First-principles data

1. Nb₂MoCN₂ (space group #187), ruthenium-on-molybdenum substitution, 1 in 4: r2SCAN lattice constant a 2.966 Å, lattice constant c 8.518 Å, mean distance from the doped site to its 6 nearest neighbours 2.291 Å, change in volume per atom 0.506 %
2. Ba₃Al₃SiGe₂ (space group #155): PBE lattice constant a 7.548 Å, lattice constant c 15.54 Å
3. MgZnO2 (space group P3m1), Al substituting for Mg (site 2 of 3), 16.7% Al: PBEsol lattice constant a 3.251 Å, lattice constant c 15.69 Å, mean distance from the doped site to its 4 nearest neighbours 1.873 Å, change in volume per atom 0.865 %
4. TaWO₄ (space group #187): rVV10 lattice constant a 2.929 Å, lattice constant c 9.819 Å
5. As₂Se₃, two-dimensional crystal: LDA lattice constant a 3.689 Å, lattice constant b 9.245 Å, height between the outermost atoms 5.627 Å
6. PtTe2 (space group P-3m1): PBEsol lattice constant a 4.037 Å, lattice constant c 5.121 Å, density 10.34 g/cm³, mean distance to the nearest neighbour 2.691 Å, shortest distance between two atoms 2.691 Å; vs lab value: a = 4, c = 5.19 Å (hexagonal), density = 10.16 g/cm³ (moncheite)
7. InAlGa₂As₃Sb (space group #1), cadmium-on-indium substitution, 1 in 4: PBEsol lattice constant a 4.136 Å, lattice constant b 7.197 Å, lattice constant c 7.237 Å, mean distance from the doped site to its 4 nearest neighbours 2.615 Å, change in volume per atom -0.475 %
8. GaAlP₂ (space group #160), arsenic-on-phosphorus substitution (next to 3 Al and 1 Ga), under -2.4% of biaxial strain in the (0001) plane ({111} on the underlying cubic axes), 1 in 16: PBEsol lattice constant a 3.765 Å, lattice constant c 38.40 Å, mean distance from the doped site to its 4 nearest neighbours 2.393 Å, change in volume per atom 0.370 %
9. Ba₂SrTi₃O₉ (space group #99), gallium-on-titanium substitution (site 2 of 3), 1 in 6: PBE lattice constant a 3.973 Å, lattice constant c 12.37 Å, mean distance from the doped site to its 5 nearest neighbours 2.009 Å, change in volume per atom -0.220 %
10. Ti₂CuAl (space group #47): PBEsol lattice constant a 2.880 Å, lattice constant b 3.872 Å, lattice constant c 5.272 Å
11. Sc₂InGaO₆ (space group #146), germanium-on-gallium substitution, 1 in 4: PBEsol lattice constant a 5.314 Å, lattice constant c 14.05 Å, mean distance from the doped site to its 6 nearest neighbours 2.059 Å, change in volume per atom 0.861 %
12. GeSi11 (space group P3m1): LDA lattice constant a 3.817 Å, lattice constant c 18.95 Å
13. SnPS3 (space group Pc), Al substituting for Sn (9-fold site), 25% Al: r2SCAN+rVV10 lattice constant a 6.432 Å, lattice constant b 7.480 Å, lattice constant c 11.49 Å, mean distance from the doped site to its 9 nearest neighbours 2.956 Å, change in volume per atom 2.417 %
14. Zr₄CN₃ (space group #166): PBE lattice constant a 3.271 Å, lattice constant c 32.02 Å, density 7.032 g/cm³, mean distance to the nearest neighbour 2.302 Å, shortest distance between two atoms 2.299 Å
15. AlPO₄ (space group #82), under -1.5% of biaxial strain in the (001) plane: PBEsol lattice constant a 4.961 Å, lattice constant c 7.458 Å; vs lab value: unstrained AlPO4 (I-4): a = 4.85, c = 6.6 Å (diffraction)
16. WMoCSi (space group #156): PBEsol lattice constant a 2.964 Å, lattice constant c 6.505 Å
17. AlCu (space group #123): PBEsol lattice constant a 2.793 Å, lattice constant c 3.353 Å
18. MnZnS₂ (space group #156): r2SCAN (remark: not the ground state) lattice constant a 3.885 Å, lattice constant c 6.393 Å, density 3.664 g/cm³, mean distance to the nearest neighbour 2.361 Å, shortest distance between two atoms 2.334 Å
19. Al₂InGaTeSe₃, lead-on-aluminum substitution (next to 1 Ga and 3 Se) in a sheet, 1 in 8: LDA lattice constant a 3.879 Å, lattice constant b 6.691 Å, height between the outermost atoms 5.298 Å, mean distance from the doped site to its 4 nearest neighbours 2.782 Å, change in area per atom 1.804 %
20. lautite (CuAsS) (space group #62): PBEsol lattice constant a 11.26 Å, lattice constant b 3.759 Å, lattice constant c 5.367 Å; vs lab value: a = 11.356, b = 3.754, c = 5.453 Å (diffraction, on the paper's own axes)
21. Ti₃W₂Al₁₁ (space group #99): PBEsol lattice constant a 3.842 Å, lattice constant c 16.47 Å
22. Ga₅AlAs₆ (space group #156): PBE lattice constant a 4.061 Å, lattice constant c 20.08 Å
23. Sn₂GeSiO₈ (space group #35), antimony-on-tin substitution (site 2 of 2), 1 in 4: PBE lattice constant a 6.517 Å, lattice constant b 6.531 Å, lattice constant c 6.112 Å, mean distance from the doped site to its 6 nearest neighbours 2.093 Å, change in volume per atom 1.652 %
24. ZrWSe₂Te₂ (space group #156), vanadium-on-zirconium substitution, 1 in 4: rev-vdW-DF2 lattice constant a 3.532 Å, lattice constant c 13.60 Å, mean distance from the doped site to its 6 nearest neighbours 2.663 Å, change in volume per atom -2.169 %
25. Bi2Te3-type In₂Te₃: PBE+D3(BJ) lattice constant a 4.286 Å, lattice constant c 28.27 Å; vs lab value: a = 4.27, c = 29.65 Å (tetradymite type, high-pressure phase)
26. Ga₄Se₃S, lead-on-gallium substitution (site 4 of 4) in a sheet, 1 in 16: PBEsol lattice constant a 3.749 Å, lattice constant b 6.493 Å, height between the outermost atoms 5.103 Å, mean distance from the doped site to its 4 nearest neighbours 2.766 Å, change in area per atom 1.995 %
27. rock-salt SnAs (space group #225): PBEsol lattice constant a 5.709 Å, density 6.913 g/cm³, mean distance to the nearest neighbour 2.854 Å, shortest distance between two atoms 2.854 Å; vs lab value: a = 5.692 Å (cubic)
28. InAlPBi (space group R3m): PBEsol lattice constant a 4.318 Å, lattice constant c 21.06 Å, density 5.592 g/cm³, mean distance to the nearest neighbour 2.505 Å, shortest distance between two atoms 2.362 Å
29. TiHf₂NbO₈ (space group #47): PBEsol lattice constant a 3.121 Å, lattice constant b 6.735 Å, lattice constant c 6.758 Å, density 7.315 g/cm³, mean distance to the nearest neighbour 2.024 Å, mean distance from Hf to its 6 nearest neighbours 2.063 Å
30. hydrophilite (CaCl₂): r2SCAN lattice constant a 6.239 Å, lattice constant b 6.495 Å, lattice constant c 4.158 Å; vs lab value: a = 6.24, c = 4.2 Å (on the paper's own axes)
31. rock-salt NbC (space group Fm-3m): PBEsol lattice constant a 4.448 Å, density 7.919 g/cm³, mean distance to the nearest neighbour 2.224 Å, shortest distance between two atoms 2.224 Å; vs lab value: a = 4.47 Å (face centered cubic), density = 7.82 g/cm³ (cubic, theoretical (fully dense))
32. Ga₃Al₂As₅ (space group #160): PBE lattice constant a 4.059 Å, lattice constant c 49.67 Å